compound  symmetry  case  lab value  functional  result
Li2PdAg2  I4/mmm  -  -  DFT (r2SCAN)  ρ(300 K) 4.9 μΩ cm
alpha-quartz SiO2  P3221  -  volume 12.58 Å³/atom (diffraction)  hybrid DFT (HSE06)  atomic volume 13.0 Å³/atom
AgMgAuSiTe4  I-4  -  -  r2SCAN+rVV10  bulk modulus 49 GPa
GaSiSe  R-3m  -  -  DD-r2SCANH with spin-orbit coupling  minimum direct energy gap less the fundamental gap with the dielectric-dependent hybrid DD-r²SCANH 0.00 eV
Si2O3  R-3c  (10-11) surface  -  DFT (r2SCAN)  surface energy 1.48 J m⁻²
(01-12) ScTi2N3 surface  P-3m1  -  -  DFT (r2SCAN)  surface energy 1.46 J m⁻²
cubic BaF2  Fm-3m  temperature: 300  thermal conductivity 11.7 W/(m K) (cubic, 286 K)  DFT (r2SCAN)  c-axis lattice thermal conductivity at 300 K from the Boltzmann transport equation with r2SCAN 7.98 W/m-K
thallium(I) perrhenate  I41/a  start: r²SCAN  -  G0W0 from r2SCAN  minimum direct G0W0 band gap (r2SCAN starting point) 5.13 eV; energy of the minimum direct gap above Eg in r²SCAN-based G₀W₀ 0.06 eV
Sc2ZrN3  P63/mmc  -  -  DFT (r2SCAN)  net spin moment 0.00 Bohr magnetons per atom
KRuO3  Pm-3m  -  -  r2SCAN+U  atomic volume 11.8 Å³/atom
Pb3Ti4SnW4O24  P1  -  -  DFT (r2SCAN)  atomic volume 12.4 Å³/atom
Hf2TiN2  C2/m  -  -  DFT (r2SCAN)  heat of formation -1.61 eV/atom
(1-20) Cs3Au7 surface  P-1  -  -  r2SCAN+rVV10  surface energy 0.55 J m⁻²
CuMg5O6  Pmma  -  -  r2SCAN+U  bulk modulus 167 GPa
YTc4Si2  Cmmm  -  -  DFT-PBEsol  atomic volume 16.0 Å³/atom
PtSi2  Pa-3  -  -  DFT (r2SCAN)  net spin moment 0.00 Bohr magnetons per atom